Calculated properties

r2SCAN, Reuss's bound at 300 K run on C11b molybdenum disilicide finished: bulk modulus = 211 GPa [observed: bulk modulus = 188.7 GPa (tetragonal, 298 K, about 95% dense, 5.966 g/cc)]
LAK run on Be3Al2Si6O18 (P6/mcc) finished: bulk modulus = 189 GPa [observed: bulk modulus = 170 GPa (beryl, single crystal, isothermal, single-crystal XRD compression)]
AM05 run on C14 Laves phase TiCr2 finished: bulk modulus = 213 GPa [observed: bulk modulus = 159 GPa (C14)]
r2SCAN, Reuss's bound at 300 K run on bcc niobium finished: bulk modulus = 170 GPa [observed: bulk modulus = 169 GPa (298 K, isothermal, ultrasonic)]
r2SCAN0 run on L12 scandium trialuminide finished: bulk modulus = 98 GPa [observed: bulk modulus = 91.5 GPa (L12 ordered cubic, 298 K)]
LAK run on alpha-thallium finished: bulk modulus = 20 GPa [observed: bulk modulus = 35.9 GPa (hcp)]
PBE+D3 run on CeVO4 (I41/amd) finished: bulk modulus = 111 GPa [observed: bulk modulus = 125 GPa (zircon, powder, 300 K, high-pressure synchrotron XRD)]
PBEsol run on sursassite (Mn2Al3Si3O11(OH)3) finished: bulk modulus = 139 GPa
r2SCAN+D3 run on cubic BaSnO3 (Pm-3m) finished: bulk modulus = 162 GPa [observed: bulk modulus = 176 GPa (cubic perovskite, powder, 300 K, high-pressure synchrotron x-ray diffraction)]
r2SCAN+rVV10, Reuss's bound at 300 K run on B2 cesium bromide finished: bulk modulus = 15 GPa [observed: bulk modulus = 15.9 GPa (CsCl structure, 298 K, adiabatic)]
revTPSS, Reuss's bound, as under hydrostatic pressure run on manganese metasilicate clinopyroxene finished: bulk modulus = 74 GPa [observed: bulk modulus = 102 GPa (clinopyroxene P21/c)]
rev-vdW-DF2 run on rock-salt lithium chloride (#225) finished: bulk modulus = 34 GPa [observed: bulk modulus = 31.5 GPa (NaCl type, mean cation polyhedral modulus, equals crystal's by symmetry)]
OFR2 run on δ-hafnium nitride finished: bulk modulus = 291 GPa [observed: bulk modulus = 306 GPa (rock salt)]
r2SCAN+D4 run on lutetium manganite (LuMnO3) (#185) finished: bulk modulus = 179 GPa
LAK run on trichromium silicide (Cr3Si) (#223) finished: bulk modulus = 105 GPa
PBEsol run on zircon-type terbium vanadate finished: bulk modulus = 140 GPa [observed: bulk modulus = 122 GPa (zircon, powder, 300 K, high-pressure synchrotron XRD)]